compound & symmetry & system & functional & result & experiment \\
\hline
trigonal As$_{5}$In$_{6}$P & P3m1, no. 156 & - & DFT-PBEsol & volume 27.7 Å³ per atom & - \\
cubic HfSe$_{8}$Sn$_{3}$ & Pm$\bar{3}$m, no. 221 & - & DFT-PBEsol & lattice constant a 6.686 Å; density 6.480 g/cm³; mean distance to the nearest neighbour 2.797 Å; shortest distance from Hf to its first shell of neighbours 2.747 Å; longest distance from Hf to its first shell of neighbours 2.747 Å & - \\
trigonal HfSSe & P3m1, no. 156 & +1.5% shear, axes [1$\bar{1}$00] and [11$\bar{2}$0] & DFT-HSE06 & calculated smallest direct gap 2.303 eV & - \\
CuF$_{2}$ & - & 2D slab & HSEsol & electron affinity 5.37 eV & - \\
monoclinic N$_{5}$NbTi$_{2}$Zr$_{2}$ & C2/m, no. 12 & under biaxial strain of -1% in the (001) plane & PET-MAD-S 1.6 (machine-learned potential) & energy relative to the unstrained cell 2.914 meV/atom; mean in-plane stress, positive in tension -4.390 GPa & - \\
orthorhombic In$_{2}$Te$_{3}$ & Immm, no. 71 & - & PBE+D3(BJ) & energy of formation -0.21 eV per atom & In2Te3 (F-43m): formation enthalpy = -47.4 kcal/mol (298 K, combustion calorimetry) \\
rhombohedral Br$_{3}$Cr & R$\bar{3}$, no. 148 & - & rev-vdW-DF2 & volume 26.3 Å³ per atom & volume = 25.74 Å³/atom (diffraction) \\
ordered Rb$_{0.5}$K$_{0.5}$AsF$_{6}$ & P$\bar{1}$ & - & DFT-PBEsol & bulk modulus 12 GPa & - \\
AlBNAs & P-6m2 & - & DFT (LDA) & energy of formation -0.29 eV per atom & - \\
rhombohedral CeC$_{3}$O$_{6}$H$_{3}$ & R3m, no. 160 & - & DFT-HSE06 & net moment 0.08 μB per atom & - \\
cubic Au$_{7}$Pt & Fm$\bar{3}$m, no. 225 & - & PET-OMat-S (machine-learned potential) & lowest optical phonon at the zone centre (negative if imaginary) 51.99 cm⁻¹ & - \\
trigonal C$_{2}$NTa$_{6}$ & P312, no. 149 & under biaxial strain of +1.5% in the (0001) plane & DFT-r2SCAN & calculated band gap 0.00 eV & - \\